{"compound": "LiCu8 intermetallic", "space_group": "I4/mmm, No. 139", "method": "SevenNet-l3i5 (machine-learned potential)", "mean atomic volume [A^3/atom]": 11.9}
{"compound": "sodium lithium tin fluoride (NaLiSnF6)", "space_group": "P312, No. 149", "method": "r2SCAN", "mean atomic volume [A^3/atom]": 11.9}
{"compound": "Mn8Ge", "space_group": "I4/mmm", "method": "HSEsol", "mean atomic volume [A^3/atom]": 10.4}
{"compound": "strontium copper palladium phosphide (Sr2CuPd3P4)", "space_group": "P-4m2, No. 115", "system": "-1.5% biaxial strain in the (001) plane", "method": "PET-OMat-S (machine-learned potential)", "mean atomic volume [A^3/atom]": 17.9}
{"compound": "Ge1 Pd1 Si1 Ti1", "space_group": "Pmn2_1, No. 31", "method": "PBEsol", "mean atomic volume [A^3/atom]": 14.8}
{"compound": "niobium telluride (NbTe4)", "space_group": "P4/mcc, No. 124", "system": "+1.5% uniaxial strain along [001]", "expt.": "unstrained NbTe4 (P4/mcc): volume 27.67 Å³/atom (diffraction)", "method": "TM", "mean atomic volume [A^3/atom]": 28.9}
{"compound": "ordered MgS0.25Se0.5Te0.25", "space_group": "Ama2, No. 40", "method": "LDA", "mean atomic volume [A^3/atom]": 26.6}
{"compound": "Ge1 Mg2 O4", "space_group": "I-42d, No. 122", "system": "-1.5% biaxial strain in the (001) plane", "expt.": "unstrained Ge1 Mg2 O4 (Fd-3m): volume 10.01 Å³/atom (diffraction)", "method": "r2SCAN", "mean atomic volume [A^3/atom]": 11.9}
{"compound": "Ti6PtIn intermetallic", "space_group": "Pm-3, No. 200", "system": "at 1.5 GPa", "method": "PBEsol", "mean atomic volume [A^3/atom]": 16.1}
{"compound": "CoPd5", "space_group": "R32", "method": "EAM (force field)", "mean atomic volume [A^3/atom]": 14.3}
{"compound": "Ti3Cu4 intermetallic", "space_group": "I4/mmm, No. 139", "system": "-1.6% uniaxial strain along [001]", "expt.": "unstrained Ti3Cu4 (I4/mmm): volume 13.86 Å³/atom (diffraction)", "method": "EAM (force field)", "mean atomic volume [A^3/atom]": 14.4}
{"compound": "NbWGe", "space_group": "P4/nmm", "method": "revTPSS", "mean atomic volume [A^3/atom]": 16.3}
{"compound": "ZrIrNiSn intermetallic", "space_group": "R3m, No. 160", "system": "+1.2% uniaxial strain along [11-20]", "method": "PET-MAD-S 1.6 (machine-learned potential)", "mean atomic volume [A^3/atom]": 16.7}
{"compound": "barium aluminum iron oxide (BaAl2Fe2O7)", "space_group": "P6_3/m, No. 176", "system": "at 4.5 GPa", "method": "r2SCAN+rVV10", "mean atomic volume [A^3/atom]": 12.2}
{"compound": "W2RuCo2Si4", "space_group": "P3m1", "method": "PBEsol", "mean atomic volume [A^3/atom]": 14.3}
{"compound": "thallium telluride (Tl2Te)", "space_group": "P-3m1, No. 164", "system": "+3% biaxial strain in the (0001) plane", "expt.": "unstrained Tl2Te (C2/c): volume 32.68 Å³/atom (293 K, diffraction)", "method": "HSE06", "mean atomic volume [A^3/atom]": 38.0}